DFT results

antiperovskite lithium oxybromide (Pm-3m, cubic) by r2SCAN => average volume per atom 12 Å^3/atom; vs measured: volume = 13.35 Å³/atom (diffraction)